Computed values

* rock salt TaC (Fm-3m, #225), biaxially strained by -1.6% in the (110) plane: r2SCAN volume 11 Å³ per atom [measured: unstrained TaC (Fm-3m): volume = 11.04 Å³/atom (diffraction)]